First-principles data

- Mn2FeO4 in C2/c, #15: DFT-r2SCAN largest atomic moment 3.84 μB, magnetisation 0.61 T, lead of parallel spins over the best other order -177 meV per magnetic atom [measured: Mn2FeO4 (spinel): saturation moment per atom = 0.221 μB]
- LuMn5Bi6 in P-3m1, #164: DFT-r2SCAN (remark: the magnetic order is undecided) magnetic moment 1.76 μB/atom
- vacancy-ordered double perovskite Cs2TiI6: DFT-PBE theoretical band gap 0.89 eV [measured: optical gap = 1.02 eV (powder, indirect optical onset)]
- MgOsO4 in I41md, #109: DFT-r2SCAN largest atomic moment 0.67 μB, magnetisation 0.00 T, size of the spin polarisation at Fermi level 0.0 %, lead of parallel spins over the best other order -22.9 meV per magnetic atom
- cuprite Cu2O: DFT-HSE06 theoretical least direct gap 1.96 eV, density 6.06 g/cm³, energy above competing phases -14 meV/atom [measured: band gap = 2.1 eV (cuprite), density = 6.14 g/cm³ (298 K)]
- α-MoSi2 in I4/mmm: DFT-PBE volume 13.6 Å³/atom [measured: volume = 13.42 Å³/atom (diffraction)]
- YPtSb in P63mc: DFT-r2SCAN volume 22.5 Å³/atom [measured: YPtSb (F-43m): volume = 23.05 Å³/atom (diffraction)]
- VFeIrBe in F-43m, #216: DFT-r2SCAN density 11.26 g/cm³, cohesive energy 5.47 eV/atom, states at Fermi level 0.06 per eV per atom